Simulation summary

## barium iron niobate (Ba2FeNbO6) in P4/mmm, #123, P4/mmm ordered phase, 33% dissimilar pairs
PET-OMat-S (machine-learned potential) results
remark: not the ground state
cell volume per atom: 14.0 Å³ per atom

## Sn2GeC in P3m1
SevenNet-l3i5 (machine-learned potential) results
cell volume per atom: 22.8 Å³ per atom

## SnSi3O8 in C2/m, #12, under 9 GPa
WC results
cell volume per atom: 8.7 Å³ per atom

## strontium plumbate (SrPbO3) in Cmcm, #63
SevenNet-0 (machine-learned potential) results
cell volume per atom: 15.1 Å³ per atom
experimental value: SrPbO3 (Pnma): volume = 14.54 Å³/atom (diffraction)

## marcasite-type osmium diphosphide, +1.6% uniaxial deformation along [010]
CHGNet 0.3.0+D3(BJ) (machine-learned potential) results
cell volume per atom: 14.4 Å³ per atom
experimental value: unstrained OsP2 (Pnnm): volume = 14.45 Å³/atom (120 K, diffraction)

## sodium antimonate (NaSbO3) in Cmcm, #63
r2SCAN meta-GGA results
cell volume per atom: 11.4 Å³ per atom
experimental value: NaSbO3 (R-3): volume = 12.92 Å³/atom (diffraction)

## Nb4VN5 in P-6m2, #187
DFT-LDA results
cell volume per atom: 10.1 Å³ per atom

## HfTa2C3 in Immm, #71, -0.5% biaxial strain parallel to (001)
PET-OMAD-S (machine-learned potential) results
cell volume per atom: 11.2 Å³ per atom

## TaNbN2 in P-6m2, #187, P-6m2 ordered phase, 62% dissimilar pairs
DFT (PBE) results
cell volume per atom: 10.9 Å³ per atom

## Ta3Si5 in P4/mmm, #123
PET-OMAD-S (machine-learned potential) results
cell volume per atom: 14.8 Å³ per atom

## ReMoO6 in P4/mmm, #123, +1% uniaxial deformation along [100]
r2SCAN meta-GGA results
cell volume per atom: 13.5 Å³ per atom

## K4MoPtF12 in R-3m
DFT (PBE) results
cell volume per atom: 17.4 Å³ per atom